DFT results

rVV10 gives MgTiAuPd (F-43m) (remark: without LO-TO splitting) a top zone-centre optical mode of 259 cm-1. Measurements on unstrained PbWO4 (scheelite, I41/a) find a highest zone-centre phonon of 906 cm⁻¹ (300 K, Raman scattering). HSE06 predicts that PWO (I4_1/a, #88) (at the lattice parameters of CaWO4) (remark: without LO-TO splitting) has a top zone-centre optical mode of 969 cm-1. OFR2 gives MgMnPt4Au2N2 (I4/mmm, #139) (remark: not the ground state) a formation enthalpy of -0.05 eV atom⁻¹. In the lab, unstrained NiFe (alloy, Fm-3m) shows a saturation moment per atom of 1.64 μB (magnetic induction). r2SCAN+SOC gives L10 NiFe (P4/mmm) (-3% uniaxial strain along [100]) a net magnetic moment μ of 1.73 Bohr magnetons per atom. When WSe2 (P63/mmc) is measured, the highest zone-centre phonon is 310 cm⁻¹ (resonant Raman scattering). LDA gives 2H-tungsten diselenide (remark: without LO-TO splitting) a top zone-centre optical mode of 310 cm-1. Measurements on B (amorphous) find a smallest direct gap of 2.08 eV (298 K, onset of direct absorption, tentative assignment, 0.37 um film, optical absorption). optB88-vdW gives α-B (R-3m) (+2.25% uniaxial strain along [11-20]) a calculated E_g (direct) of 2.208 eV. MS0 predicts that CdZn3Te3Se (Pmm2, #25) has a mean atomic volume of 28.4 Å3/atom. rev-vdW-DF2 gives cubic NO2 (Im-3) a lowest optical-branch frequency at the BZ center (negative for an imaginary mode) of 58.68 cm-1. r2SCAN gives MnAl5 (P-62m, #189) a mean atomic volume of 14.0 Å3/atom. MACE-MPA-0 (machine-learned potential) predicts that Ru3Cu2Ag (P3m1, #156) has a lowest optical-branch frequency at the BZ center (negative for an imaginary mode) of 49.56 cm-1. r2SCAN gives BaSrO2 (Pmma) (1 + 1 superlattice) a mean atomic volume of 18.9 Å3/atom. PBEsol gives NbB4 (Immm) (remark: without LO-TO splitting) a top zone-centre optical mode of 822 cm-1. HISS gives NaLi2Zr3Rh3Sn3 (Imm2) a mean atomic volume of 16.8 Å3/atom. HSE06 gives Mg3Ga (Pm-3m, #221) a calculated band gap of 0.00 eV. HISS predicts that Sc2Ge (P-3m1, #164) has a calculated band gap of 0.00 eV. HSE06 gives AlB2 (P6/mmm) (-0.5% uniaxial strain along [0001]) a lowest optical-branch frequency at the BZ center (negative for an imaginary mode) of 306.8 cm-1.